rhombohedral CaYIrRh₃ (R3m, No. 160), sheared by +3.6% between the [0001] and [11̄00] axes / PBEsol (remark: without LO-TO splitting) / maximum zone-center phonon frequency (no LO-TO splitting) 266 1/cm
orthorhombic nickel monoaluminide (Pmmn, No. 59) / EAM (force field) (remark: doubtful: it relaxed to a cell whose proportions differ from the given one's by over 8%; without LO-TO splitting) / maximum zone-center phonon frequency (no LO-TO splitting) 290 1/cm
trigonal SrOs₂O₆ (P3̄1m, No. 162), ε_biax = +1% in the (0001) plane / SevenNet-l3i5 (machine-learned potential) (remark: without LO-TO splitting) / maximum zone-center phonon frequency (no LO-TO splitting) 647 1/cm
TaNb2SiC4 (P3m1) / PET-OMat-S (machine-learned potential) (remark: without LO-TO splitting) / maximum zone-center phonon frequency (no LO-TO splitting) 700 1/cm
Pb2ZrTaO6 (R3m) / SevenNet-0 (machine-learned potential) (remark: without LO-TO splitting) / maximum zone-center phonon frequency (no LO-TO splitting) 745 1/cm
tetragonal MgZnGeSe₄ (I4̄, No. 82) / PET-MAD-S 1.6 (machine-learned potential) (remark: without LO-TO splitting) / maximum zone-center phonon frequency (no LO-TO splitting) 282 1/cm
Ag2CdZrS4 (I-42m), -1.5% biaxial strain in the (100) plane, other dimensions held / PBEsol (remark: without LO-TO splitting) / maximum zone-center phonon frequency (no LO-TO splitting) 366 1/cm
strontium acetylide-I, ε_biax = -0.5% in the (100) plane / PBEsol (remark: without LO-TO splitting) / maximum zone-center phonon frequency (no LO-TO splitting) 1865 1/cm; vs experimental value: unstrained SrC2 (I4/mmm): highest zone-centre phonon 1847 cm⁻¹ (powder, Raman)